{"compound": "NiRuSi2", "space_group": "#4", "system": "-0.8% biaxial strain in the (100) plane", "method": "PET-OMat-S (machine-learned potential)", "volume [Å³ per atom]": 12.2}
{"compound": "cubic PbCsBr3", "system": "-1.5% biaxial strain in the (111) plane", "method": "GGA-PBEsol", "length of lattice vector a [Å]": 5.850, "ρ_calc [g cm⁻³]": 4.814, "mean distance to the closest neighbouring atom [Å]": 3.157, "smallest first-neighbour distance of bromine [Å]": 2.925, "largest Br–ligand distance in the first coordination shell [Å]": 2.925, "lattice strain perpendicular to the (111) planes [%]": 2.124, "measured": "unstrained PbCsBr3 (Pm-3m): a = 5.87 Å (diffraction); unstrained PbCsBr3 (orthorhombic, Pnma): density 4.87 g/cm³ (300 K)"}
{"compound": "HfTiNbN3", "space_group": "P-3m1", "system": "-3% uniaxial strain along [0001]", "method": "r²SCAN", "average transverse strain [%]": 1.004}
{"compound": "MoCeBa2O6", "space_group": "#123", "method": "LAK", "remark": "doubtful", "spin polarization around the Fermi energy [%]": 99.56, "maximum site-projected spin moment [Bohr magnetons]": 1.649}
{"compound": "AlInP2", "space_group": "#115", "system": "-1% biaxial strain in the (001) plane", "method": "GW (G0W0@PBE)", "calculated min. direct gap [eV]": 2.454, "measured": "Al0.5In0.5P (alloy, F-43m): smallest direct gap 2.61 eV (film, 6e+17 carriers per cm³, p-type cladding layer in laser structure, photoreflectance)"}
{"compound": "B1 AlN", "system": "-2% biaxial strain in the (111) plane", "method": "GGA-PBEsol", "static ε_r": 16.0, "measured": "unstrained AlN (P63mc): static permittivity 8.7 (at 10 GHz)"}
{"compound": "Li2H6SeSO10", "space_group": "#1", "method": "HSEsol", "calculated min. direct gap [eV]": 6.062}
{"compound": "OsMgSr2O6", "space_group": "#225", "system": "+2.25% shear strain between [110] and [001]", "method": "GGA-PBEsol", "magnetization M [Bohr magnetons per atom]": 0.17}
{"compound": "SrCa3S", "space_group": "#221", "method": "AM05", "remark": "doubtful", "electronic DOS in a window of about ±0.2 eV centered on the Fermi energy [states/eV per atom]": 0.719}
{"compound": "Sb2SSeTe", "space_group": "#160", "system": "-0.75% biaxial strain in the (0001) plane", "method": "GW (G0W0@PBE)", "calculated min. direct gap [eV]": 0.669}
{"compound": "FeCs2S2", "space_group": "#72", "method": "LDA", "formation energy [eV/atom]": -0.94}
{"compound": "CuAu-ordered Ga2AsP", "space_group": "#115", "system": "-3% biaxial strain in the (001) plane", "method": "PBE+D3(BJ)", "volume [Å³ per atom]": 20.9}